formula, symmetry, case, theory, result, experiment
wurtzite Si0.5Ge0.5, P6_3mc, -, DFT-PBE, shear modulus (Hill average) 55.68 GPa; Young's modulus (Hill average) 133.5 GPa; energy relative to the Imm2 structure 16.96 meV/atom; Poisson's ratio (Hill average) 0.199; Vickers hardness (empirical estimate) 8.408 GPa, -
CsCl-type RuSi, -, -, DFT (LDA), shear modulus (Hill average) 121.2 GPa; Young's modulus (Hill average) 318.6 GPa; elastic constant C11 551.3 GPa; elastic constant C12 154.7 GPa; elastic constant C44 86.12 GPa; Poisson's ratio (Hill average) 0.315, -
Ni2AsSb, P-6m2, -, MACE-MPA-0 (machine-learned potential), shear modulus (Hill average) 49.33 GPa; Young's modulus (Hill average) 129.9 GPa; elastic constant C11 187.7 GPa; elastic constant C12 104.6 GPa; elastic constant C13 73.94 GPa; elastic constant C33 183.9 GPa, -
orthorhombic Al2Ga2InP5, Imm2, -, SevenNet-l3i5 (machine-learned potential), shear modulus (Hill average) 39.04 GPa; Young's modulus (Hill average) 98.98 GPa, -
orthorhombic CdPbTe2, Pmn2_1, -, DFT-PBEsol, shear modulus (Hill average) 10.85 GPa; Young's modulus (Hill average) 26.20 GPa, -
rock-salt SnS, -, on the lattice of SnSe, vdW-DF-cx, shear modulus (Hill average) 25.48 GPa; Young's modulus (Hill average) 61.73 GPa; elastic constant C11 90.05 GPa; elastic constant C12 8.49 GPa; elastic constant C44 18.42 GPa; Poisson's ratio (Hill average) 0.212, "SnS (Pnma): shear modulus 23.1 GPa (at room temperature, from the speeds of sound, on a sintered polycrystal); unstrained SnS (Pnma): Young's modulus 39.6 GPa (ultrasonic pulse echo), Poisson's ratio 0.251 (polycrystal, 97% dense, ultrasonic longitudinal and transverse speeds)"
Lu4GaNbO10, Cc, -, SevenNet-0+D3(BJ) (machine-learned potential), shear modulus (Hill average) 39.49 GPa; Young's modulus (Hill average) 103.2 GPa; Poisson's ratio (Hill average) 0.307; longitudinal speed of sound in a polycrystal 4.335 km/s; transverse speed of sound in a polycrystal 2.289 km/s; elastic Debye temperature 315.5 K, -
cubic CsGeCl3, Pm-3m, -, CHGNet 0.3.0 (machine-learned potential), shear modulus (Hill average) 10.52 GPa; Young's modulus (Hill average) 28.31 GPa; elastic constant C11 58.55 GPa; elastic constant C12 16.52 GPa; elastic constant C44 6.36 GPa; Poisson's ratio (Hill average) 0.345, -
rhombohedral ordered In0.5Al1.5O3, R3, on the lattice of GaAl3O6, DFT-PBE, shear modulus (Hill average) 129.3 GPa; Young's modulus (Hill average) 333.5 GPa; elastic constant C11 478.3 GPa; elastic constant C12 210.1 GPa; elastic constant C13 153.3 GPa, -
rhombohedral ZnMgGe2O6, R3, -, SevenNet-l3i5 (machine-learned potential), shear modulus (Hill average) 70.60 GPa; Young's modulus (Hill average) 184.8 GPa; elastic constant C11 316.5 GPa; elastic constant C12 133.7 GPa; elastic constant C13 78.72 GPa; elastic constant C33 254.9 GPa, -
In2AlGaSb3As, Amm2, -, DFT (LDA), shear modulus (Hill average) 27.83 GPa; Young's modulus (Hill average) 71.13 GPa; Poisson's ratio (Hill average) 0.278; Vickers hardness (empirical estimate) 4.202 GPa; longitudinal speed of sound in a polycrystal 4.076 km/s; transverse speed of sound in a polycrystal 2.261 km/s, -
orthorhombic SnPb2SSe2, Immm, -, PET-OMat-S (machine-learned potential), shear modulus (Hill average) 23.40 GPa; Young's modulus (Hill average) 60.40 GPa; Poisson's ratio (Hill average) 0.290; longitudinal speed of sound in a polycrystal 3.353 km/s; transverse speed of sound in a polycrystal 1.822 km/s; elastic Debye temperature 198.4 K, -